Calculated properties

crystal  space group  case  functional  remark  highest optical phonon frequency at Γ [1/cm]  experiment
tetragonal ZnIn2SiP4  I-42m, tetragonal  -  HSE06  without LO-TO splitting  461  -
tetragonal TiMoN  P4/nmm, tetragonal  -  HISS  without LO-TO splitting  660  -
tetragonal CaPdAl6  P4/mmm, tetragonal  -2.4% biaxial strain in the (001) plane  PBEsol  without LO-TO splitting  402  -
rhombohedral TlMnF6  R-3, rhombohedral  -  r2SCAN  without LO-TO splitting  495  -
cubic LiNbPtHg  F-43m, cubic  -  PET-OMat-S (machine-learned potential)  without LO-TO splitting  363  -
monoclinic AuGeTe4  C2/m, monoclinic  -  r2SCAN  without LO-TO splitting  158  -
Hf6PtAl2  P-62m  at 2 GPa  r2SCAN  without LO-TO splitting  326  -
Sr3CaO4  Pm-3m  -  r2SCAN  without LO-TO splitting  348  -
rhombohedral Lu6TeO12  R-3, rhombohedral  on the lattice of Y6TeO12  PBEsol  without LO-TO splitting  642  -
monoclinic Sc4GeO8  C2/m, monoclinic  on the lattice of Ga4GeO8  PBEsol  without LO-TO splitting  772  -
trigonal beryllium selenide  P-3m1, trigonal  -  GFN1-xTB (tight binding)  without LO-TO splitting  605  BeSe (F-43m): highest zone-centre phonon 501 cm⁻¹ (film, Raman scattering)
chalcopyrite copper gallium ditelluride  -  +1.5% uniaxial strain along [001], other dimensions held  PBEsol  without LO-TO splitting  201  -